| Formula | Symmetry | Method | Cell volume per atom [Å^3/atom] | measured |
|---|---|---|---|---|
| CuAu-ordered AgInSe2 | P-4m2 | DFT-HSE06 | 28.2 | AgInSe2 (I-42d): volume 27.27 Å³/atom (diffraction) |
| ScPdAuZn | F-43m | DFT-HSE06 | 16.8 | - |
| trigonal GaB2NAs2 | P3m1 | PET-MAD-S 1.6 (machine-learned potential) | 13.0 | - |
| Ba5Nb4O15 | P-3m1 | r²SCAN+D3(BJ) | 14.2 | volume 14.28 Å³/atom (298 K, diffraction) |